r²SCAN+rVV10 predicts that BaSe2 [I4/mcm, No. 140] has a mean atomic volume of 31 Å3/atom. As measured, BaSe2 (C2/c) has a volume of 33.10 Å³/atom (diffraction).
r²SCAN gives Fe11YSi [P4/nmm, No. 129] a G of 43 GPa and a Young's modulus E of 115 GPa.
r²SCAN+rVV10 predicts that AlGa3Ba12Te2O24 [Pm, No. 6] has a net magnetic moment μ of 0.0 μ_B/atom.
r²SCAN predicts that Pd4Te [Fdd2, No. 43] has a formation energy per atom of -0.2 eV atom⁻¹.
r²SCAN gives Mg63Zn8SnN48 [P1] a net magnetic moment μ of 0.0 μ_B/atom.
r²SCAN+rVV10 predicts that AlGa2V [I4/mmm, No. 139] has a D_calc of 6.39 g/cm³, a cohesive energy of the solid of 3.93 eV atom⁻¹ and a DOS at the Fermi level of 0.165 per eV per atom.
r²SCAN gives the Mn2MgO4(001) surface [I4_1/amd, No. 141] a surface energy γ of 0.8 J m-2.
r²SCAN predicts that Zr12Al3N4 [Pmm2] has a D_calc of 5.98 g/cm³, an energy above the lowest-energy combination of other phases of 71 meV atom⁻¹, a cohesive energy of the solid of 6.18 eV atom⁻¹ and a DOS at the Fermi level of 0.45 per eV per atom.
HSE06+D3 gives Ca5SnTe6 [P-3m1] a net magnetic moment μ of 0.0 μ_B/atom.
r²SCAN+rVV10 gives Zr3MnSe7 [P-3, No. 147] a K0 of 43 GPa.
r²SCAN predicts that Sc2As [I4/mmm, No. 139] has a K0 of 86 GPa.
r²SCAN gives Hf4MgN5 [I4/m, No. 87] a formation energy per atom of -1.8 eV atom⁻¹.
r²SCAN gives the NbRbB2O6(100) surface [Pna2_1, No. 33] a surface energy γ of 0.3 J m-2.
HSE06 gives δ-SrSiO3 a computed Eg^dir of 6.48 eV and a computed band gap including spin-orbit coupling of 6.39 eV.
r²SCAN+rVV10 gives VHfO4F [P4/n, No. 85] a formation energy per atom of -3.2 eV atom⁻¹.
r²SCAN+U+rVV10 gives the Cr3Fe2O12(11-1) surface [P2_1/c, No. 14] a surface energy γ of 0.6 J m-2.
r²SCAN+rVV10 gives 4H-SnS2 [P63mc] a formation energy per atom of -0.5 eV atom⁻¹. As measured, SnS2 (P-3m1) has a formation enthalpy of -167.4 kJ/mol (298 K).
r²SCAN gives the (11-22) surface of YCo3B2 [P6/mmm] a surface energy γ of 2.5 J m-2.
r²SCAN+U+rVV10 gives the MoSiO5(001) surface [P4/n, No. 85] a surface energy γ of 0.3 J m-2.
r²SCAN+rVV10 gives ordered Ge0.125Si0.875C [P3m1, No. 156] a mean atomic volume of 10 Å3/atom.
r²SCAN gives Hf2KS4 [Pmmn, No. 59] a G of 23 GPa and a Young's modulus E of 59 GPa.
the study of a defect (r²SCAN, against HSE06's band edges) gives a gallium atom occupying an aluminum lattice site (Ga_Al) in AlLiSi2As4 [Pc, No. 7] a defect formation energy for a midgap Fermi level, minimized over the allowed atomic chemical potentials of -0.02 eV.
r²SCAN predicts that the GaNbTi3Ge7(110) surface [C2, No. 5] has a surface energy γ of 1.4 J m-2.
r²SCAN+rVV10 predicts that Cd3PdSr4 [P4/mmm, No. 123] has a net magnetic moment μ of 0.0 μ_B/atom.
HSE06 predicts that Lu2MgGeO6 [P21/c] has a clamped-ion dielectric permittivity ε(∞) of 3.76, a lowest optical phonon frequency at Γ of 82 1/cm and a highest zone-centre phonon wavenumber with the longitudinal-optical (LO) correction of 708 1/cm.
r²SCAN+rVV10 predicts that SnMgNaKSe4 [C2/c, No. 15] has a formation energy per atom of -1.1 eV atom⁻¹.
r²SCAN+rVV10 gives CdPb4Se5 [R-3m, No. 166] a net magnetic moment μ of 0.0 μ_B/atom.
r²SCAN predicts that ZnAl2SiN4 [Pmn21] has a high-frequency dielectric constant ε∞ (r2SCAN) of 4.50.
HSE06 predicts that MnS2C2N2 [C2/m, No. 12] has a computed Eg of 3.7 eV. When it is measured, the band gap is 4.2 eV (powder, diffuse reflectance).
r²SCAN+rVV10 predicts that Cu2Bi2Pb2O4TeSe [P4mm, No. 99] has a mean atomic volume of 19 Å3/atom.
HSE06 predicts that TiZn23Se24 [P3m1, No. 156] has a computed Eg of 1.1 eV.
r²SCAN gives the In2BiO3F3(-112) surface [P-1, No. 2] a surface energy γ of 0.6 J m-2.